Computed values

Formula & Symmetry & System & Method & Remark & Result & experimental value \\
\hline
rhombohedral ordered In0.5Al0.5Te & R-3m, no. 166 & +2.4% uniaxial strain along [11-20] & DFT-PBE & - & mean transverse normal strain -0.888 % & - \\
trigonal Hf2S3Se3Ti & P3m1, no. 156 & - & PBE0 & - & theoretical E_gap 1.47 eV & - \\
monoclinic ordered Mg0.5Zn0.5O & Cm, no. 8 & at 3 GPa & rigid-ion Morse (force field) & - & wavenumber of the lowest-lying optical phonon at the Brillouin zone centre (negative if imaginary) 121.5 cm-1 & - \\
orthorhombic HfO3Sr & Cmcm, no. 63 & - & DFT-PBEsol & - & theoretical E_gap 3.96 eV & HfO3Sr (cubic perovskite, Pm-3m): band gap = 6.1 eV \\
tetragonal ordered InTe0.6S0.4 & I4/mmm, no. 139 & -4.5% uniaxial strain along [100], other dimensions held & PET-MAD-S 1.6 (machine-learned potential) & - & strain-induced change in total energy 14.57 meV per atom; uniaxial stress σ (positive in tension) -3.941 GPa & - \\
hexagonal diamond Si & P63/mmc, no. 194 & - & DFT-PBEsol & without LO-TO splitting & highest-frequency Γ mode without LO–TO splitting 504 cm-1 & highest zone-centre phonon = 516 cm⁻¹ (4-layer polytype, powder, Raman at room temperature) \\
tetragonal HfN3Nb2 & P4/mmm, no. 123 & at 6 GPa & AM05 & - & average volume per atom 10.6 A^3/atom & - \\
hexagonal MoSe4Zr & P-6m2, no. 187 & +2% biaxial strain in the (0001) plane, other dimensions held & DFT (LDA) & - & strain-induced change in total energy 10.52 meV per atom; average of the two in-plane principal stresses (tension taken as positive) 3.678 GPa & - \\
monoclinic Ag3O4V & - & -1.5% biaxial strain in the (001) plane & DFT-r2SCAN & - & hole effective mass (harmonic mean over directions) 1.239 m0; strain-induced change in total energy 1.197 meV per atom; average of the two in-plane principal stresses (tension taken as positive) -0.901 GPa & - \\
S2Sn & - & freestanding sheet & DFT-PBE & without LO-TO splitting & highest-frequency Γ mode without LO–TO splitting 346 cm-1 & - \\
orthorhombic La2O5Ti & - & -1% biaxial strain in the (001) plane & DFT-r2SCAN & - & electron band mass 2.15 m0 & - \\
monoclinic Al4In2NP5 & Cm, no. 8 & +1.5% uniaxial strain along [100] & DFT-HSE06 & - & theoretical E_gap 0.58 eV & - \\